Calculated properties

Q: What does DFT (PBEsol) give for HfRhPtSi (I-4m2) (at the lattice parameters of HfRhPtAl)?
A: The density of states N(E) averaged over approximately E_F ± 0.2 eV is 0.943 states/eV per atom, the average electron speed at the Fermi level is 2.265 10⁵ m/s, the unscreened plasma energy averaged over polarisation directions is 3.609 eV, the direction-averaged ρλ is 10.33 10⁻¹⁶ Ω m² and the bulk resistivity × MFP, c direction is 10.79 10⁻¹⁶ Ω m².

Q: What does DFT (PBEsol) give for Ta6O (C2/m) (under 5 GPa pressure) (remark: without LO-TO splitting)?
A: The highest phonon wavenumber at q = 0 (without LO–TO splitting) is 673 cm⁻¹.

Q: What does DFT (PBEsol) give for TiNb2Mo3 (Cmm2) (+1.2% biaxial strain in the (100) plane) (remark: without LO-TO splitting)?
A: The highest phonon wavenumber at q = 0 (without LO–TO splitting) is 245 cm⁻¹.

Q: What does hybrid DFT (HSE06) give for RuPdGa2 (P4/mmm)?
A: The density of states N(E) averaged over approximately E_F ± 0.2 eV is 0.225 states/eV per atom.

Q: What does r2SCAN+rVV10+SOC give for Ta2TiSi2C5 (P3m1) (-4.5% equibiaxial strain in (11-20), other strain components zero)?
A: The density of states N(E) averaged over approximately E_F ± 0.2 eV is 0.264 states/eV per atom.

Q: What does hybrid DFT (HSE06) give for L12 Ni3In (under uniaxial strain of +2.4% in the [001] direction, other dimensions fixed)?
A: The calculated band gap is 0.00 eV.
In experiments on unstrained Ni3In (P63/mmc), the band gap is 0 eV (a metal, no gap).

Q: What does DFT (PBEsol) give for sodium metathioantimonite (Pm)?
A: The cell volume per atom is 23.0 Å^3/atom.
Experimentally, NaSbS2 (P-1) has a volume of 23.95 Å³/atom (diffraction).

Task: estimate the MS-B86bl result for YTiMoIr2 (I-4m2).
Answer: cell volume per atom 19.1 Å^3/atom

Q: What does HSEsol give for ZrScFePd (I4/mmm)?
A: The magnetic moment per atom is 0.43 μB per atom.

Task: estimate the AM05 result for W3MoN4 (Pm) (remark: doubtful: it includes the strain energy of another functional's geometry).
Answer: enthalpy of formation -0.33 eV atom⁻¹

Q: What does Stillinger-Weber (force field) give for Cd5ZnS5Se (P3m1) (remark: without LO-TO splitting)?
A: The highest phonon wavenumber at q = 0 (without LO–TO splitting) is 423 cm⁻¹.

Q: What does PET-OMat-S (machine-learned potential) give for Ba3Bi2 (R-3)?
A: The lowest optical-branch frequency at the BZ center (negative for an imaginary mode) is 37.69 cm⁻¹.

Task: estimate the hybrid DFT (HSE06) result for ZrNbNiSi3 (Amm2).
Answer: calculated band gap 0.00 eV

Q: What does PBEsol+DMFT give for NbPt3 (P6_3/mmc)?
A: The largest local d moment surviving at long times in the paramagnet is 0.123 μB, the largest instantaneous d-shell magnetic moment is 1.710 μB and the quasiparticle mass enhancement factor m*/m_b is 1.058.

Q: What does rVV10 give for CIn4Cl6O (R3m)?
A: The calculated minimum direct band gap is 1.655 eV.

Q: What does SCAN+rVV10 give for Y2AsO2 (I4/mmm)?
A: The cell volume per atom is 18.0 Å^3/atom.

Q: What does MACE-MPA-0 (machine-learned potential) give for Ru2RhNiAl4 (Pmm2) (uniaxial [100] strain of -1%)?
A: The strain energy per atom is 1.037 meV/atom and the σ_uniaxial (tensile > 0) is -2.549 GPa.

Q: What does r2SCAN+rVV10 give for AgIn2AsS2 (I-4m2) (remark: doubtful: the gap is so narrow that the bands may be inverted)?
A: The harmonic average of the effective mass of holes over crystal directions is 0.120 m₀.

Task: estimate the hybrid DFT (HSE06) result for Al3Ga5Si4O20 (P1) (remark: doubtful: it includes the strain energy of another functional's geometry).
Answer: E_mix (ref. Al2SiO5 and Ga2SiO5, both Pnnm) 4.185 meV/atom

Task: estimate the DFT (r2SCAN) result for BaB2SiS6 (P1).
Answer: length of lattice vector a 5.795 Å, unit-cell parameter b 5.922 Å, lattice parameter c 5.997 Å, crystal density 3.255 g/cm^3 and average distance from each atom to its closest neighbor 2.089 Å

Task: estimate the DFT (PBEsol) result for L10 AuCu (P4/mmm) (-1% uniaxial strain along [110]).
Answer: density of states N(E) averaged over approximately E_F ± 0.2 eV 0.280 states/eV per atom, average electron speed at the Fermi level 9.503 10⁵ m/s, strain energy per atom 0.259 meV/atom and σ_uniaxial (tensile > 0) -0.762 GPa

Q: What does hybrid DFT (HSE06) give for YPt2Ge2 (I4/mmm)?
A: The lowest optical-branch frequency at the BZ center (negative for an imaginary mode) is -28.93 cm⁻¹.

Q: What does DFT (PBEsol) give for MoIr2Al (P4/mmm)?
A: The bulk modulus K is 290 GPa.

Q: What does PET-OMAD-S (machine-learned potential) give for MgBeZn2Se4 (R3m)?
A: The shear modulus (VRH average) is 25.64 GPa, the VRH Young's modulus is 67.29 GPa, the elastic stiffness coefficient c11 is 97.01 GPa, the elastic stiffness coefficient c12 is 40.87 GPa, the elastic stiffness coefficient c13 is 36.15 GPa and the elastic stiffness coefficient c33 is 117.2 GPa.

Task: estimate the TM result for AcAgOTe (P4/nmm).
Answer: enthalpy of formation -1.98 eV atom⁻¹

Task: estimate the DFT (PBEsol) result for MnPd2Ga (Fm-3m) (remark: without LO-TO splitting).
Answer: highest phonon wavenumber at q = 0 (without LO–TO splitting) 221 cm⁻¹

Task: estimate the PBEsol+U+D4 result for barium zinc oxysulfide (P6_3mc).
Answer: ε_s 11.4

Q: What does hybrid DFT (HSE06) give for Au2AgPd3In2 (C222)?
A: The density of states N(E) averaged over approximately E_F ± 0.2 eV is 0.281 states/eV per atom.

Q: What does SOGGA11-X give for YAgO2 (P6_3/mmc) (under 8 GPa pressure)?
A: The calculated minimum direct band gap is 6.389 eV.

Task: estimate the hybrid DFT (HSE06) result for YCoAl5 (P4/mmm) (under uniaxial strain of +3% in the [100] direction, other dimensions fixed).
Answer: lowest optical-branch frequency at the BZ center (negative for an imaginary mode) 147.3 cm⁻¹

Q: What does hybrid DFT (HSE06) give for SrSiN2 (Cmce)?
A: The cell volume per atom is 13.7 Å^3/atom.
Experiment gives SrSiN2 (P21/c) a volume of 13.81 Å³/atom (diffraction).

Q: What does DFT (r2SCAN) give for SrHOI (P6_3mc) (-3% equibiaxial strain in (0001), other strain components zero)?
A: The calculated band gap is 4.12 eV.